DFT results

| compound | symmetry | case | functional | remark | result | measured |
|---|---|---|---|---|---|---|
| rhombohedral AlGaO6Sc2 | No. 146 | - | B3LYP | - | theoretical minimum direct band gap 6.950 eV | - |
| tetragonal GeSiSn2 | No. 115 | -1.5% isotropic strain within the (001) plane | DFT-PBEsol | doubtful: the k-mesh, or the interpolation on it, may be too coarse; without LO-TO splitting | top zone-centre optical mode 334 1/cm | - |
| tetragonal Cu2Ge2Th | No. 139 | - | DFT-PBEsol | - | D(E) averaged from about 0.2 eV below to about 0.2 eV above E_F 0.362 states/eV per atom | - |
| SiO2 | P6222 | +3% biaxial strain in the (10-10) plane | DFT-PBEsol | - | volume per atom 14.2 Å³ per atom | unstrained SiO2 (P6222): volume = 13.23 Å³/atom (diffraction) |
| ZrSe2 | P21/c | - | HSE06@PBE | - | theoretical energy gap 1.04 eV | ZrSe2 (phase not stated): band gap = 1.2 eV (single crystal, 298 K, indirect, E perpendicular to c, optical transmission) |
| rhombohedral Cd4SeSnTe4 | No. 160 | - | PET-OMAD-S (machine-learned potential) | - | volume per atom 26.7 Å³ per atom | - |
| YSc2In2N5 | Amm2 | - | SCAN | doubtful: it includes the strain energy of another functional's geometry | formation energy from the elements -1.20 eV atom⁻¹ | - |
| trigonal Ge15Pb | No. 156 | - | DFT-PBEsol | - | volume per atom 23.8 Å³ per atom | - |
| LiZrNbAg | Pmm2 | +2% biaxial strain in the (100) plane | PBEsol+D3(BJ)-ATM | - | D(E) averaged from about 0.2 eV below to about 0.2 eV above E_F 0.918 states/eV per atom; direction-averaged in-plane stress σ_ip (positive for tension) 3.526 GPa | - |
| tetragonal tantalum pentoxide | No. 139 | at p = 6 GPa | DFT-PBE | - | volume per atom 18.3 Å³ per atom | Ta2O5 (Pmmm) at ambient pressure: volume = 12.73 Å³/atom (diffraction) |
| hexagonal tin carbide | No. 186 | - | DFT-PBE | - | theoretical energy gap 0.71 eV | - |
| tetragonal C4Mo3Nb3 | No. 99 | at p = 7.5 GPa | DFT (r2SCAN) | - | volume per atom 12.0 Å³ per atom | - |
| A15 vanadium-gallium | - | antiferromagnetic order between adjacent (111) planes | DFT-PBEsol | - | magnetization M 0.00 Bohr magnetons per atom | - |
| CsCl-type AgMg | - | - | DFT-PBEsol | - | volumetric mass density 6.201 g/cm3; average nearest-neighbour interatomic distance 2.843 Å; cell parameter a 3.283 Å; smallest separation between any silver atom and another atom 2.843 Å | density = 6.05 g/cm³ (beta', single crystal, 250 K), a = 3.23 Å (diffraction) |
| zinc-blende lead telluride | No. 216 | - | GW (G₀W₀@PBE) | - | theoretical minimum direct band gap 1.508 eV | PbTe (rocksalt, Fm-3m): smallest direct gap = 0.32 eV (300 K) |
| 4H-silicon carbide | - | P63mc before relaxation | r2SCAN+rVV10 | doubtful: it includes the strain energy of another functional's geometry | formation energy from the elements -0.36 eV atom⁻¹ | formation enthalpy = -66.6 kJ/mol (4H) |
| trigonal AgBr3K2 | No. 164 | - | DFT-PBEsol | - | frequency of the lowest Γ-point optical mode (negative values denote imaginary frequencies) 50.08 1/cm; ⟨ε_∞⟩ 3.396; isotropically averaged refractive index n(λ → ∞) 1.843; n_e − n_o -0.104 | - |
| tetragonal hafnium oxide | - | +1.5% isotropic strain within the (001) plane | DFT-PBEsol | - | volume per atom 11.1 Å³ per atom | unstrained HfO2 (P21/c): volume = 11.53 Å³/atom (diffraction) |
| Pb2BiNbO6 | Pmm2 | - | PBE0@PBE | - | theoretical energy gap 3.01 eV | - |
| trigonal GaN3Sc2 | No. 164 | +1% isotropic strain within the (0001) plane | DFT-PBEsol | - | strain energy 3.007 meV per atom; direction-averaged in-plane stress σ_ip (positive for tension) 4.828 GPa | - |
| Bi2STe2 | - | atomically thin sheet | DFT-PBE | doubtful | electron affinity (EA) 4.72 eV | - |
| γ-TiAl | P4/mmm | - | DFT-PBEsol | - | bulk elastic modulus 121 GPa | TiAl (γ, P4/mmm): bulk modulus = 110 GPa (298 K) |
| trigonal CMo2N3Ti2 | No. 156 | - | DFT-PBE | - | formation energy from the elements -0.74 eV atom⁻¹ | - |
| rhombohedral MnSe3Sn | No. 146 | uniaxial [0001] strain of -1% | MACE-MPA-0 (machine-learned potential) | - | strain energy 0.361 meV per atom; σ (uniaxial, tension positive) -0.480 GPa | - |